Computed values

We ran HSE on CdHg$_{2}$Zn$_{2}$S$_{5}$ (Imm2) (with the lattice vectors of CdHg$_{2}$Zn$_{2}$Se$_{5}$) and found that its calculated band gap is 1.1 eV.

We ran PET-MAD-S 1.6 (machine-learned potential) on W2ZnS4 (Fd-3m) and found that its volume is 18 Å³ per atom.

We ran HSE on MnPdNi$_{2}$ (C2/m) (remark: doubtful: it relaxed to a cell whose proportions differ from the given one's by over 8%) and found that its magnetic moment is 1.5 μB per atom.

When AuAlSeS (P2) is calculated with GGA-PBEsol, the volume is 20 Å³ per atom.

We ran HSE on BaLi$_{4}$As$_{2}$ (R-3m) (remark: without LO-TO splitting) and found that its highest zone-center phonon is 404 cm⁻¹.

We ran rMS-RPBEl on PdCuMg$_{2}$ (P4/mmm) and found that its volume is 16 Å³ per atom.

When W2TiC3 (Cm) is calculated with r²SCAN, the density of states within about 0.2 eV of the Fermi level is 0.492 states/eV per atom, the Drude plasma energy (mean over directions) is 2.517 eV and the resistivity times mean free path, ρλ (mean over directions) is 21.23 10⁻¹⁶ Ω m².

We ran HSE on scheelite-type YVO4 (I41/a) (remark: doubtful: it includes the strain energy of another functional's geometry) and found that its formation energy is -3.2 eV per atom.

We ran revTPSS on Mg₂Hg₂SSeTe₂ (Cmm2) (remark: doubtful: it includes the strain energy of another functional's geometry) and found that its formation energy is -0.6 eV per atom.

When Bi4Te3 (R-3m) is calculated with r2SCAN+D3(BJ), the volume is 35 Å³ per atom.

When AgPbSeF (P4/nmm) (-1.5% isotropic strain within the (001) plane) is calculated with N12, the calculated smallest direct gap is 1.575 eV.

We ran BLYP on TiWInC (P-6m2) and found that its density of states within about 0.2 eV of the Fermi level is 0.544 states/eV per atom.

When In$_{5}$Al$_{2}$P$_{4}$As$_{3}$ (R3m) is calculated with PET-OMAD-S (machine-learned potential), the volume is 25 Å³ per atom.

When IrCu (R-3m) is calculated with GGA-PBEsol, the volume is 13 Å³ per atom.

We ran mBEEF on Ta$_{3}$Mo$_{2}$ (I4/mmm) and found that its formation energy is -0.2 eV per atom.

We ran GGA-PBEsol on Hf$_{3}$NbCN$_{3}$ (Immm) and found that its formation energy is -1.5 eV per atom.

When Ba$_{2}$CaB$_{2}$Te$_{2}$Se$_{4}$ (P-1) is calculated with DD-RSH-CAM, the calculated band gap is 2.5 eV.

We ran GGA-PBEsol on AgCuAl$_{4}$ (R-3m) (with the lattice vectors of RuCuAl$_{4}$) and found that its phonon-limited resistivity at 300 K is 5 μΩ cm.

When RuPdSi2 (Fm-3m) (on the lattice of RuPdGa2) is calculated with HISS, the calculated band gap is 0.0 eV.

When YAlWS$_{6}$ (P312) is calculated with PET-MAD-S 1.6 (machine-learned potential), the volume is 21 Å³ per atom.

When TiTaRe$_{2}$Mo$_{4}$ (R-3m) is calculated with PET-MAD-S 1.6 (machine-learned potential), the shear modulus (Hill average) is 88.11 GPa, the Young's modulus (Hill average) is 229.9 GPa, the elastic constant C11 is 311.9 GPa, the elastic constant C12 is 136.4 GPa, the elastic constant C13 is 141.4 GPa and the elastic constant C33 is 306.4 GPa.

Experiment gives Ba2In2O5 (Ima2) a volume of 16.97 Å³/atom (diffraction). We ran r2SCAN+D4 on Ba$_{2}$In$_{2}$O$_{5}$ (I-42m) and found that its volume is 17 Å³ per atom.

When MgZnO$_{2}$ (P-3m1) is calculated with r²SCAN, the mean lattice thermal conductivity at 300 K is 7.399 W/(m K), the lattice thermal conductivity across the c axis at 300 K is 8.858 W/(m K), the lattice thermal conductivity along the c axis at 300 K is 4.482 W/(m K) and the mean lattice thermal conductivity at 300 K with a single isotope of each element is 7.567 W/(m K).

We ran HSE on Ba2ScO3 (Immm) (-0.75% uniaxial strain along [001]) (remark: without LO-TO splitting) and found that its highest zone-center phonon is 474 cm⁻¹.

When In4NP2Bi (P3m1) is calculated with GGA-PBEsol, the bulk modulus is 60 GPa.

We ran r²SCAN on In$_{2}$Al$_{3}$AsBi$_{4}$ (R3m) (with the lattice vectors of In$_{2}$Al$_{3}$AsSb$_{4}$) and found that its calculated band gap is 0.0 eV.

We ran HSE on HfS$_{2}$ (Pbcn) and found that its formation energy is -1.6 eV per atom.

We ran vdW-DF3-opt1 on InGa$_{3}$N$_{4}$ (P3m1) and found that its volume is 12 Å³ per atom.

When K$_{4}$HClBr$_{2}$ (P2/m) ((001) plane strained biaxially by +2.25%, remaining dimensions unchanged) is calculated with r²SCAN, the mean distance to the nearest neighbour is 3.165 Å, the shortest distance from Cl to its first shell of neighbours is 3.176 Å and the longest distance from Cl to its first shell of neighbours is 3.176 Å.

We ran r²SCAN on PtSn$_{3}$S$_{7}$Se (R3m) and found that its hole mass (harmonic mean over directions) is 0.873 m_e.

We ran HSE on HgCd$_{2}$Se$_{3}$ (Cc) and found that its density is 6.287 g/cm³, its mean distance to the nearest neighbour is 2.662 Å, its lattice constant a is 7.538 Å, its lattice constant b is 13.06 Å, its lattice constant c is 7.542 Å and its β of the conventional cell is 109.5 °.

We ran GGA-PBEsol on Ti$_{2}$PdSi$_{2}$ (P4/mbm) and found that its bulk modulus is 170 GPa.